DFT results

r²SCAN0 predicts that InP (-2% biaxial strain in the (110) plane) has a volume of 25 Å³/atom. In the lab, unstrained InP (F-43m) shows a volume of 25.03 Å³/atom (diffraction). rSCAN predicts that ZrPtAl (P-62m) (remark: doubtful: it relaxed to a cell whose proportions differ from the given one's by over 8%) has a volume of 18 Å³/atom. GGA-PBEsol gives Nb$_4$N$_3$ (Cmmm) a volume of 12 Å³/atom. AM05 gives MoPtNi$_2$ (I-4m2) a volume of 13 Å³/atom. DFT-LDA gives LiLa$_2$C$_3$O$_9$F (P-6m2) a volume of 11 Å³/atom. SCAN+rVV10 predicts that Al$_2$NP (R3m) (-2.4% biaxial strain in the (0001) plane) has a volume of 14 Å³/atom. HSE gives YSeCl (F-43m) a volume of 25 Å³/atom. r²SCAN gives ScAsO$_4$ (I4$_1$/a) a volume of 10 Å³/atom. r²SCAN+D3(BJ) predicts that C2HgN2S2 (C2/m) has a volume of 19 Å³/atom. In the lab, it shows a volume of 20.12 Å³/atom (diffraction). DFT-LDA gives GaBN2 (P-4m2) a volume of 8 Å³/atom. DFT-LDA predicts that CsZnGaF$_6$ (P312) has a volume of 17 Å³/atom. TM predicts that MgInBi (F-43m) has a volume of 28 Å³/atom. PET-OMat-S+D3(BJ) (machine-learned potential) predicts that TeSe$_3$O$_8$ (Ama2) (-1% uniaxial strain along [010]) has a volume of 15 Å³/atom. GGA-PBEsol predicts that SrCa$_3$O$_4$ (Pm-3m) (+1% biaxial strain in the (001) plane) has a volume of 15 Å³/atom. PET-OMAD-S (machine-learned potential) gives Mo$_2$SnPbO$_8$ (P2$_1$) a volume of 16 Å³/atom. GAM gives stannite Cu$_2$CdGeSe$_4$ (I-42m) a volume of 26 Å³/atom. r²SCAN gives Ga$_2$BP$_3$ (P3m1) (+1.2% uniaxial strain along [0001]) a volume of 17 Å³/atom. BEEF-vdW gives InSbSeTe2 (C2/m) a volume of 33 Å³/atom. rigid-ion Morse (force field) gives Al2O3 (Cmc21) (+2% biaxial strain in the (001) plane) a volume of 12 Å³/atom. Experiment gives unstrained Al2O3 (R-3c) a volume of 8.47 Å³/atom (diffraction). DFT-LDA gives NaCl-type InTe a volume of 28 Å³/atom. Measurements on it find a volume of 29.22 Å³/atom (diffraction). GGA-PBEsol predicts that Ta$_3$ZrW$_2$ (P4/mmm) has a volume of 18 Å³/atom. GFN1-xTB (tight binding) predicts that SnSi3 (P-3m1) has a volume of 24 Å³/atom. GGA-PBEsol gives Cs$_2$TeCl$_2$Br$_4$ (I4/mmm) a volume of 34 Å³/atom. DFT-LDA predicts that Mg$_3$BN$_3$ (P4/mmm) (+2.4% uniaxial strain along [001]) has a volume of 10 Å³/atom. Measurements on unstrained Mg3BN3 (P63/mmc) find a volume of 12.46 Å³/atom (diffraction).